Simulation summary

r²SCAN predicts that Eu2Ir2O7 in Fd-3m has a formation energy of -2.00 eV per atom.

r2SCAN+rVV10 predicts that CsTaSe3 in P63mc has a mean Bader charge (Cs) of 0.82 e, a mean Bader charge (Ta) of 1.85 e and a mean Bader charge (Se) of -0.89 e.

r²SCAN gives Rb2CuZn3F12 in P21/m a volume of 14.5 Å³ per atom.

r²SCAN gives hcp Re in P63/mmc a volume of 14.7 Å³ per atom. Experiment gives it a volume of 14.71 Å³/atom (diffraction).

HSE predicts that C14H19N2O2 in Cc has a computed band gap of 3.43 eV.

r²SCAN gives NiCr11S16 in P-1 a magnetic moment of 0.79 μB per atom.

r²SCAN gives Sr2ZnGa3 in Cm a mean Bader charge (Sr) of 1.31 e, a mean Bader charge (Zn) of -0.47 e and a mean Bader charge (Ga) of -0.71 e.

r²SCAN predicts that V2CSb in P63/mmc has a states at the Fermi level per eV per atom of its element (V 3d) of 0.69, a states at the Fermi level per eV per atom of its element (C 2p) of 0.051, a states at the Fermi level per eV per atom of its element (Sb 5s) of 0.018 and a states at the Fermi level per eV per atom of its element (Sb 5p) of 0.22.

r²SCAN gives B2 ScMg a plasma frequency of 4.07 eV, a rms Fermi velocity of 3.79 ×10⁵ m/s and a resistivity times mean free path of 12.9 ×10⁻¹⁶ Ω m².

r2SCAN+U predicts that MgMn2O(PO4)2 in Pnma has a field gradient Vzz (Mg) of 0.75 ×10²¹ V/m², a field gradient's asymmetry (Mg) of 0.07, a quadrupole coupling size (Mg) of 3.62 MHz and a highest NQR line (Mg) of 1.08 MHz.

r²SCAN predicts that Lu5Tc2O12 in C2/m has a field gradient Vzz (Tc) of 14.0 ×10²¹ V/m², a field gradient's asymmetry (Tc) of 0.04, a quadrupole coupling size (Tc) of 43.7 MHz and a highest NQR line (Tc) of 7.27 MHz.

r2SCAN+U predicts that GaV2O4 in I41/amd has a field gradient Vzz (Ga) of -0.70 ×10²¹ V/m², a field gradient's asymmetry (Ga) of 0.02, a quadrupole coupling size (Ga) of 2.90 MHz, a highest NQR line (Ga) of 1.45 MHz, a field gradient Vzz (V) of -4.32 ×10²¹ V/m² and a field gradient's asymmetry (V) of 0.59.